Benchmark for Pr3ReO7 (Cmcm)

### Volume
| source | value | notes |
|---|---|---|
| r2SCAN | 14.37 Å³/atom | calculated |
| expt. | 14.09 Å³/atom | diffraction |